First-principles data

formula & symmetry & system & method & remark & result & expt. \\
\hline
TlPr3O6 & Cmc21 & - & HSE & 4f levels left out & calculated lowest direct bandgap 3.18 eV; calculated E_gap with SO coupling 3.03 eV & - \\
Li2SnSe3 & Cc & - & strained cells' stresses (r2SCAN) & - & longitudinal elastic constant supplied to AMSET 45 GPa & - \\
ZrCuSiAs-type LaZnAsO & P4/nmm & - & r²SCAN & - & V/N 19 Å³/atom & - \\
BaCaCoN2 (barium calcium cobalt nitride) & C2/m & - & r²SCAN & without scattering by spins & lattice contribution to the thermal conductivity along a at room temperature (Boltzmann transport, r2SCAN functional) 6.00 W/mK; b-axis lattice thermal conductivity at room temperature from the Boltzmann transport equation with r2SCAN 4.98 W/mK; c-axis lattice thermal conductivity at room temperature from the Boltzmann transport equation with r2SCAN 4.36 W/mK; directionally averaged lattice thermal conductivity κl at room temperature for a monoisotopic composition (Peierls–Boltzmann equation, r2SCAN) 4.86 W/mK; max. principal κL (300 K, BTE, r2SCAN) 6.02 W/mK & - \\
intermetallic Y2Zn15Ga2 & R-3m & - & r2SCAN, Reuss's bound at 300 K & - & bulk modulus in the Reuss approximation at room temperature from the r2SCAN meta-GGA 85.5 GPa & - \\
ErAu2In & Fm-3m & - & GGA-PBEsol & - & V/N 20 Å³/atom & volume = 20.21 Å³/atom (diffraction) \\
ZnHfN2 (zinc hafnium nitride) & P3m1 & - & r²SCAN & - & ΔEf -1.2 eV per atom & - \\
Li2ZnGeO4 & Pc & - & Boltzmann equation in r2SCAN & - & fraction of the phonon thermal conductivity carried by interband tunneling at room temperature (r2SCAN BTE) 1.68 %; κL,max/κL,min at room temperature (r2SCAN, BTE) 1.23; 300 K lattice thermal conductivity (LTC) in the lowest-κ direction from r2SCAN Boltzmann transport calculations 12.38 W/mK; mean phonon Γ/ω at room temperature (r2SCAN BTE) 1.09 %; average lattice thermal conductivity at room temperature (r2SCAN) 13.6 W/mK & - \\
Nb2Cr2C3 (niobium chromium carbide) & Cmcm & wavelength: 633, thickness: 10 & r²SCAN & - & spectrally averaged (400–700 nm) volume-normalised absorption of a small nanosphere in water 13.6 μm² per μm³; spectrally averaged (700–1350 nm) volume-normalised absorption of a small nanosphere in water 4.4 μm² per μm³; average interband ε2 from 800 to 2500 nm 44.7 & - \\
ZnSe2 & P-421m & - & HSE & - & calculated lowest direct bandgap 2.43 eV; calculated E_gap with SO coupling 1.84 eV & - \\
LuScO3 (lutetium scandium oxide) & P63cm & - & HSE & - & calculated band-gap energy 4.7 eV & - \\
Ca2SnO4 (calcium tin oxide) & Pbam & - & G0W0@r2SCAN & - & calculated Eg,dir − Eg (G0W0, no excitonic effects) 0.03 eV & - \\
V4O7 (vanadium oxide) & P-1 & - & r2SCAN+U with independent particles and r2SCAN+U's gap & - & spread in the absorption edge across light polarizations 0.17 eV; ion-clamped dielectric constant within the independent-particle approximation (IPA) 11.36; linear absorption coefficient at a wavelength of 589 nm 13.77 per μm & - \\
La3GaTe2 (lanthanum gallium telluride) & C2/m & temperature: 300 & r²SCAN & without scattering by electrons; metallic, and in good metals electrons carry most of the heat; the lattice part leaves out scattering by electrons, so may be too high & max. principal κL (300 K, BTE, r2SCAN) 10.45 W/mK; directionally averaged lattice thermal conductivity κl at room temperature for a monoisotopic composition (Peierls–Boltzmann equation, r2SCAN) 9.82 W/mK; lattice contribution to the thermal conductivity along a at room temperature (Boltzmann transport, r2SCAN functional) 10.31 W/mK; b-axis lattice thermal conductivity at room temperature from the Boltzmann transport equation with r2SCAN 8.97 W/mK; c-axis lattice thermal conductivity at room temperature from the Boltzmann transport equation with r2SCAN 9.95 W/mK & - \\
ZnIrF6 (zinc iridium fluoride) & R-3 & - & HSE & - & calculated lowest direct bandgap 2.11 eV & - \\
Si2BP & I-42d & temperature: 300, mass of: B, mass: 28.0 & Boltzmann equation in r2SCAN, with B's mass set to 28 & - & average lattice thermal conductivity at room temperature (BTE, r2SCAN) with the atomic mass of one element changed 127.29 W/mK; maximum directional κL at room temperature from the r2SCAN phonon Boltzmann transport equation with one element's mass modified 128.08 W/mK; lowest directional κL at room temperature (r2SCAN, phonon BTE, mass of one element altered) 125.73 W/mK; ratio of κph along the most conductive direction to that along the least conductive at room temperature with one element assigned a different mass (Boltzmann transport, r²SCAN meta-GGA) 1.02; direction-averaged κL at room temperature without isotope scattering (r2SCAN phonon BTE, modified atomic mass for one element) 146.52 W/mK; mean fractional linewidth ⟨Γ/ω⟩ at room temperature from the phonon BTE (r2SCAN, one element assigned a different mass) 0.15 % & - \\
Pt2Te3 & R-3m & - & the bands' velocities (r2SCAN, with PBEsol's spin-orbit correction) & - & plasma frequency ωp (r²SCAN, with any spin-orbit correction) 2.91 eV & - \\
SrGeSe2 & Pmc21 & - & r2SCAN+rVV10 & - & shear elastic modulus 27 GPa; Young's modulus (Y) 68 GPa & - \\
hexagonal LiBeSb & - & temperature: 300, grain: 20, mass of: Be, mass: 65.4 & Boltzmann equation in r2SCAN+rVV10, with Be's mass set to 65.4 & - & direction-averaged κL (20 nm grains, 300 K, r²SCAN phonon BTE, one element's mass changed) 2.88 W/mK & - \\
ilmenite-type ZnMnO3 & - & - & HSE & - & calculated band-gap energy 3.4 eV & - \\
La2C (lanthanum carbide) & R-3m & compare: elements & RPBE & - & GGA-RPBE atomic volume 28.97 Å³/atom; RPBE enthalpy of formation ΔHf at 0 K -0.121 eV per atom & - \\
B20 RuSi & - & - & PBEsol, with HSE06's band energies & - & percentage of n-type resistivity due to acoustic-phonon scattering, rounded to the nearest 5% 30 %; electron transport lifetime τtr 11 fs; μe (best axis, full e–ph matrix elements) 9 cm2/V·s; magnitude of the Seebeck coefficient at an electron concentration of 10¹⁸ cm⁻³ in that model 760 uV/K; electron density-of-states effective mass (HSE06) 15.25 m_0; n-type weighted mobility μn(md*/m0)^(3/2) 540 cm2/V·s & - \\
Tl2CeSe3 (thallium cerium selenide) & P21/m & - & r2SCAN+rVV10 & - & magnetic moment per atom 0.0 Bohr magnetons per atom & - \\
In4AsP3 & I-42m & - & G0W0 with spin-orbit coupling & - & calculated band-gap energy 1.1 eV & - \\